Crystal, Space group, System, measured, Theory, Remark, Result
YSc2N3, P-3m1, "neutral Y-on-Sc antisite (site 2 of 3), 36-atom cell, from the pure elements", -, SCAN, doubtful: it includes the strain energy of another functional's geometry, E_f 0.56 eV
Co5 Ni1(001), P2/m, 18.0 Å thick film, -, LDA, -, N(E) within ~0.2 eV of EF 1.166 states/eV per atom; spin polarization P close to the Fermi level -68.05 %; maximum local spin moment 1.700 μB
As3 Nb5 P3 Ta1, C2, "S_{P} (next to 6 Nb), site fraction 1/9", -, PBEsol, -, lattice parameter a 4.776 angstrom; unit-cell edge length b 11.48 angstrom; c lattice constant 7.526 angstrom; mean distance between the dopant and its 6 nearest neighbours 2.537 angstrom; ΔV/V (per-atom volumes) -0.077 %
CsCl-type YZn, -, "Cu_{Zn}, site fraction 1/16", -, optB88-vdW, doubtful: it includes the strain energy of another functional's geometry, substitution energy E_sub 0.19 eV
S7 Sb8 Se2 Te3, Pm, -, -, HSE06@PBE, -, calculated Eg 0.92 eV
Hf1 Pt1 S4, P2/m, -, -, PBE+D3(BJ), -, heat of formation -0.99 eV per atom
Ti2CrN3, Immm, -, -, r²SCAN, -, N(E) within ~0.4 eV of EF 0.355 states/eV per atom; spin polarization P close to the Fermi level -12.80 %; maximum local spin moment 2.236 μB
Pb1 Te3 Zr1, R3m, "V_{Te}^0 (site 3 of 3), 35-atom cell, chemical potentials of the pure elements", -, MACE-MPA-0 (machine-learned potential), doubtful: it includes the strain energy of another functional's geometry, E_f 0.59 eV
N3 Sc2 V1, -, "thin film exposing the (10-10) face, ≈8-Å-thick layer, film plane {211} in the underlying cubic frame", -, rev-vdW-DF2, -, N(E) within ~0.2 eV of EF 0.479 states/eV per atom
Mg1 O2 Zn1, Cm, "Fe_{Zn} (site 2 of 4), dopant: Fe, 25%", "Mg1 O2 Zn1 (alloy, P63mc): band gap = 4.5 eV (film)", r²SCAN, -, calculated max. energy gap near EF 1.085 eV; calculated E_gap (HOMO-LUMO) 0.000 eV
Nb1 S2 Se2 W1, P-6m2, -, -, GFN1-xTB (tight binding), -, N(E) within ~0.4 eV of EF 0.585 states/eV per atom; second-order elastic constant C11 69.23 GPa; second-order elastic constant C12 69.35 GPa; second-order elastic constant C13 21.67 GPa; second-order elastic constant C33 87.85 GPa; second-order elastic constant C44 7.77 GPa
Al, I4/mmm, "Fe_{Al}, site fraction 1/36", -, r²SCAN, -, lattice parameter a 2.810 angstrom; c lattice constant 3.982 angstrom; mean distance between the dopant and its 12 nearest neighbours 2.749 angstrom; ΔV/V (per-atom volumes) -1.220 %
C4 Ge3 Sn1, Pm, "Li_{Ge} (site 1 of 3), site fraction 1/12", -, PBE, -, calculated E_gap (HOMO-LUMO) 0.000 eV
ScAlN2, R3m, "(11-20) surface, 4.8 Å film", -, LDA, -, nearest-neighbor distance averaged over all atoms 1.881 angstrom; geometric slab thickness excluding atomic radii 3.380 angstrom; min. internuclear distance 1.801 angstrom
Al1 N5 Sc4(100), C2/m, 18.2 Å thick film, -, PBEsol, -, work function Φ 3.18 eV
Cd2 Se1 Te1, P3m1, "Sb_{Te}, site fraction 1/9", -, MACE-MPA-0 (machine-learned potential), -, substitution energy E_sub 1.22 eV